DFT results

RPBE run on Hg7Nd2 (space group No. 164), (0001)-oriented surface (remark: relaxed again to a volume 9% larger than its try's) finished: adsorption energy of CO by RPBE = -0.59 eV
r2SCAN run on Au3Nb2 (space group No. 139) finished: magnetic moment = 0.00 μB/atom
the study of a defect (r2SCAN, against HSE06's band edges) run on MgGeAs2 (space group I-42d), Cr on Ge's site finished: defect's formation energy in mid-gap, under the growth that favours it = 1.40 eV
r2SCAN+rVV10 run on KGe2N3 (space group Cmc21), (010) surface finished: surface energy = 1.34 J/m2
r2SCAN run on Na4AlZrSi2O12P (space group No. 9) finished: magnetic moment = 0.00 μB/atom
r2SCAN run on In4Sb3Se (space group No. 121), (102)-oriented surface (remark: on (102), O next to In, H to Sb) finished: barrier to splitting gaseous H2O in r2SCAN = 0.37 eV, transition-state energy for splitting H2O in r2SCAN = 0.37 eV
r2SCAN run on NdCoSi2 (space group Cmcm) finished: volume = 17.1 Å³/atom
r2SCAN run on WNiP (space group P-62m), (11-22) surface, no spin finished: surface energy = 1.94 J/m2
HSE06 run on chalcopyrite GaCuTe2 finished: calculated least direct gap = 1.32 eV [lab value: band gap 1.2 eV]
r2SCAN run on Y2Pt2In (space group P4/mbm) finished: shear modulus = 37 GPa, Young's modulus = 100 GPa
r2SCAN+rVV10 run on Sr2MgWO6 (space group I4/m) finished: volume = 12.2 Å³/atom
HSE06 run on Nb2Mn2Zn2O9 (space group No. 165) finished: calculated least direct gap = 3.25 eV